indium metal (In) in #141 by PBE → average volume per atom 29.0 Å^3/atom; vs observed: In (I4/mmm): volume = 26.14 Å³/atom (diffraction)
β1-Cu$_{3}$Al by PET-OMat-S (machine-learned potential) → G$_{VRH}$ 40.28 GPa, VRH-averaged elastic modulus E 109.7 GPa, elastic stiffness coefficient c$_{11}$ 141.4 GPa, elastic stiffness coefficient c$_{12}$ 128.0 GPa, elastic stiffness coefficient c$_{44}$ 104.3 GPa, Poisson's ratio from the Hill-averaged bulk and shear moduli 0.362; vs observed: Cu3Al (bcc, Im-3m): Young's modulus = 81.4 GPa (polycrystal, 873 K)
zinc-blende cadmium(II) selenide in #216, ε_[001] = +3%, uniaxial by PET-OMat-S (machine-learned potential) → average volume per atom 30.1 Å^3/atom; vs observed: unstrained CdSe (P63mc): volume = 28.05 Å³/atom (diffraction)
GeSi$_{2}$ in #12 by HSEsol → calculated E$_{g}$ 0.95 eV
Cs2PdF6 in Fm-3m, -2% uniaxial strain along [111] by r2SCAN → E(ε) − E(0) 0.746 meV/atom, σ (uniaxial, tension positive) -0.422 GPa
trilithium antimonide (Li$_{3}$Sb) in #225, constrained to the Li$_{3}$Bi lattice by LDA → G$_{VRH}$ 25.61 GPa, VRH-averaged elastic modulus E 58.62 GPa, elastic stiffness coefficient c$_{11}$ 41.11 GPa, elastic stiffness coefficient c$_{12}$ 20.65 GPa, elastic stiffness coefficient c$_{44}$ 46.51 GPa
SrAl2 in Fd-3m, on the lattice of BaAl2 by PET-OMat-S (machine-learned potential) → G$_{VRH}$ 31.94 GPa, VRH-averaged elastic modulus E 71.06 GPa, elastic stiffness coefficient c$_{11}$ 67.90 GPa, elastic stiffness coefficient c$_{12}$ 11.89 GPa, elastic stiffness coefficient c$_{44}$ 34.87 GPa, Poisson's ratio from the Hill-averaged bulk and shear moduli 0.112
LiNbS$_{3}$ in #161, -3% biaxial strain parallel to (0001) by r2SCAN+D3(BJ)-ATM → calculated E$_{g}$ 0.93 eV
alpha-trisilicon tetranitride in #159, -2.25% biaxial strain parallel to (0001) by HSE06 → calculated E$_{g}$ (direct) 6.584 eV; vs observed: unstrained Si3N4 (P31c): optical gap = 5.6 eV (powder, diffuse reflectance edge)
TaWSi$_{2}$ in #166 by r2SCAN → D(E) averaged from about 0.2 eV below to about 0.2 eV above E$_{F}$ 0.691 states/eV per atom, Fermi-surface average of v$_{F}$ 4.894 10⁵ m/s
lead monoxide (PbO), two-dimensional structure, uniaxially strained in-plane by -1.5%, normal to a shortest lattice vector by PBE → calculated E$_{g}$ (direct) 2.501 eV
MgCl2 in P42/mnm by PBEsol → average volume per atom 21.6 Å^3/atom; vs observed: MgCl2 (P-3m1): volume = 22.68 Å³/atom (diffraction)